Simulation summary

formula & space group & case & functional & remark & result & experiment \\
\hline
PdSi (palladium monosilicide) & P4/nmm & (110) surface plane, 9.6 Å thick film & PBE & - & average nearest-neighbor distance 2.459 angstrom; slab thickness d between the centres of the outermost atoms 7.209 angstrom; minimum atomic pair distance r_min 2.439 angstrom & - \\
Ga6Al2AsP5Sb2 & Pm & - & PBE & - & ρ 4.205 g/cm³; average nearest-neighbor distance 2.428 angstrom; unit cell dimension a 6.981 angstrom; lattice parameter b 4.038 angstrom; lattice constant c 13.45 angstrom; β (conventional cell) 100.0 ° & - \\
AgNO₂ (silver nitrite) & Imm2 & 2D slab, 2-layer slab & HSE06@PBE & - & E_vac − E_VBM 7.6 eV & - \\
Ni₂MnCl₆ & C2/m & - & rev-vdW-DF2 & - & highest spin magnetic moment among all atomic sites 4.411 μ_B & - \\
SrCO₃ (strontium carbonate) & Pnma & (110) surface plane, 8.4 Å thick film & PBE & - & electron affinity χ 2.2 eV & - \\
Al₈As₃PSb₄ & I4̄m2 & - & PBEsol & - & bulk modulus B0 63 GPa & - \\
GaInLi₂O₄ & P3̄m1 & - & PBEsol & - & electron effective mass 0.31 m₀ & - \\
GeCrTe₃ & - & 2D slab & PBEsol & - & highest spin magnetic moment among all atomic sites 2.877 μ_B & - \\
Zr₃HfCN₃ & Pmmm & Hf-site Ti, substituted fraction x = 1/4 & r2SCAN+SOC & doubtful: it includes the strain energy of another functional's geometry & substitution energy 0.5 eV & - \\
rhombohedral bismuth triiodide & R3̄ & 2D slab, thickness 1 layer & PBE+D3(BJ) & - & E_vac − E_VBM 6.5 eV & BiI3 (R-3): ionisation energy 6.3 eV (film, ultraviolet photoelectron spectroscopy) \\
PdSb₂ (palladium diantimonide) & C2/c & (001) surface plane, 12.0 Å thick film & PBEsol & - & calculated band-gap energy 0.0 eV & bulk PdSb2 (Pa-3): band gap 0 eV (a metal, no gap) \\
Ga₃InAl₂N₆ & C2/m & - & PET-OMat-S (machine-learned potential) & - & polycrystalline transverse sound velocity 4.091 km/s; elastic-constant Debye temperature TD 630.9 K & - \\
LaNbGe3 & P63/mmc & - & PBEsol & - & bulk modulus B0 104 GPa & - \\
Si₈C₅Ge₃ & P4̄ & Ge-site As (site 1 of 2), substituted fraction x = 1/6 & PBEsol & - & substitution energy -0.2 eV & - \\
PtTi₂Ba₄O₁₀ & Cmce & - & HSE06+D3(BJ) & - & calculated max. energy gap near EF 3.710 eV; calculated energy gap between occupied and unoccupied states 3.710 eV & - \\
AlIn₄Sb₅ & Cm & (010) surface plane, 4.6 Å thick film & SevenNet-l3i5 (machine-learned potential) & - & E_surf 0.3 J m-2 & - \\
Zn₃CdMgO₅ & R3m & - & r2SCAN+D4 & - & calculated max. energy gap near EF 0.699 eV; calculated energy gap between occupied and unoccupied states 0.699 eV & - \\
B₂NP & R3m & (112̄0) surface plane, 7.2 Å thick film & HSE03 & - & E_vac − E_VBM 5.3 eV & - \\
Sn₂S₃Se & Cm & 2D slab, thickness 1 layer & r2SCAN+D3(BJ)-ATM & doubtful & E_vac − E_VBM 6.6 eV & - \\
zircon-type scandium phosphate & - & (110) surface plane, 7.0 Å thick film & r2SCAN+rVV10 & - & E_vac − E_VBM 8.2 eV & - \\
MoTiN & P3m1 & neutral Ti vacancy, vs. pure elements, 27 atoms/cell & PBE & doubtful: it includes the strain energy of another functional's geometry & ΔEf 3.5 eV & - \\
Al₈MoTi₃ & Imm2 & neutral Al vacancy (site 7 of 8), 24-atom supercell & PBEsol & - & average outward movement of the atoms coordinating the defect site -0.005 angstrom; maximum change in position of a host atom 0.173 angstrom & - \\
chalcopyrite MgSiAs2 & I-42d & S substituting for As, 1 in 16 & r2SCAN & - & unit cell dimension a 5.877 angstrom; lattice constant c 10.78 angstrom; ⟨dNN⟩ (dopant site, 4-fold coordination) 2.477 angstrom; change in cell volume per atom -0.437 % & - \\
Ga₂Sc₂SiO₈ & C2/m & - & PBEsol & - & unit cell dimension a 11.57 angstrom; lattice parameter b 2.948 angstrom; lattice constant c 9.727 angstrom & - \\
OsRu & C2/m & - & WC & - & calculated band-gap energy 0.0 eV & - \\
AlGa₃As₂Sb₂ & R3m & neutral As-on-Ga antisite defect (next to 3 As and 1 Sb), 32-atom supercell & PW91 & - & calculated energy gap between occupied and unoccupied states 0.000 eV & - \\
TaFeN₂ & P6̄m2 & (112̄0) surface plane, 5.9 Å thick film & PBE & - & electronic density of states near the Fermi level (within about 0.2 eV) 0.696 states/eV per atom; near-EF spin polarization -82.02 %; highest spin magnetic moment among all atomic sites 2.115 μ_B & - \\
NiZr₂ & I4/mcm & - & PBEsol & - & unit cell dimension a 6.423 angstrom; lattice constant c 5.148 angstrom; ρ 7.543 g/cm³; average nearest-neighbor distance 2.676 angstrom; minimum atomic pair distance r_min 2.574 angstrom & a = 6.477, c = 5.241 Å, density 7.234 g/cm³ (single crystal, 293 K) \\
wurtzite GaAs & P63mc & (11-20) surface, 6.1 Å film & PET-OMAD-S (machine-learned potential) & - & E_surf 0.6 J m-2 & GaAs (F-43m): surface energy 0.87 J/m² ((110) face, fracture energy, fracture experiments) \\
In3GaSe2S2 & R3m & Te substituting for Se (next to 3 In), 1 in 8 & LDA & doubtful: it includes the strain energy of another functional's geometry & substitution energy 0.7 eV & - \\
InSc₂N₃ & Immm & (010) surface plane, 4.6 Å thick film & HSE06 & - & calculated band-gap energy 2.5 eV & - \\
HfGeSn2O8 & Immm & - & PBE & - & cell volume per atom 12 Å3/atom & - \\